DFT results

Compound, Symmetry, System, Theory, Remark, Result, measured
BeZn2Se2Te, P3m1, -, r2SCAN, -, a 4.007 Å; c 9.791 Å; crystal density 5.188 g cm⁻³; nearest-neighbor distance averaged over all atoms 2.376 Å, -
wurtzite ZnTe, -, +2% equibiaxial strain in (11-20), bond-order (force field), without LO-TO splitting, highest-frequency Γ mode without LO–TO splitting 236 cm-1, unstrained ZnTe (F-43m): highest zone-centre phonon 176.8 cm⁻¹ (inelastic neutron scattering at room temperature)
TiIrRhPt, Pmmm, -, rev-vdW-DF2, doubtful: it includes the strain energy of another functional's geometry, mixing energy relative to TiIrPt2 and TiIrRh2 in the P4/mmm structure -43.84 meV/atom, -
Zr8LiPdAg2, I4/mmm, +4.5% [100]/[001] shear strain, LDA, -, DOS near EF (about ±0.4 eV) 0.794 states/eV per atom, -
AgSn4, Ccce, -, HSE06, -, lowest optical phonon frequency at Γ (imaginary shown as negative) 15.04 cm-1, -
LaNbO4, P2/c, -, r²SCAN+D3(BJ), -, ⟨ε∞⟩ 4.558; polarization-averaged long-wavelength refractive index 2.135, "LaNbO4 (fergusonite, C2/c): refractive index 2.077 (single crystal, least principal value)"
Ni2HfAs2, P-3m1, -, PET-OMat-S (machine-learned potential), -, formation energy from the elements -0.5 eV atom⁻¹, -
Pd2InSn, P4/mmm, -, vdW-DF-cx, -, DOS near EF (about ±0.2 eV) 0.321 states/eV per atom, -
Cd4HgZnTe6, P3m1, -, r2SCAN, -, direction-averaged hole mass mh (harmonic mean) 0.194 m_0, -
FePt2Pd, P4/mmm, -, r²SCAN+rVV10, not the ground state, DOS near EF (about ±0.2 eV) 0.668 states/eV per atom; Fermi velocity averaged over the Fermi surface 5.588 10⁵ m/s; DOS spin polarization near EF -32.24 %; largest atomic spin magnetic moment 3.352 Bohr magnetons, -
ScI3, R-3, -, TASK, -, calculated VBM–CBM gap 2.9 eV, -
A15 Ta3Au, Pm-3n, +1% uniaxial strain along [001], EAM (force field), -, lowest optical phonon frequency at Γ (imaginary shown as negative) 64.45 cm-1, -
CdZn3Se4, R3m, "under biaxial strain of +2.4% in the (11-20) plane, other dimensions fixed", HSE06, -, calculated VBM–CBM gap 1.6 eV, "CdZn3Se4 (alloy, F-43m): band gap 2.46 eV (film, 15 K, photoluminescence)"
Rb2PbCl6, Fm-3m, -, PBEsol, -, formation energy from the elements -1.4 eV atom⁻¹, "formation enthalpy -1293 kJ/mol (single crystal, 298 K)"
Ti4GePN2, P-6m2, on the lattice of V4GePN2, HISS, -, DOS near EF (about ±0.2 eV) 0.362 states/eV per atom, -
MgCd2SSe2, Immm, -, DD-RSH-CAM+SOC, -, calculated VBM–CBM gap 1.4 eV, -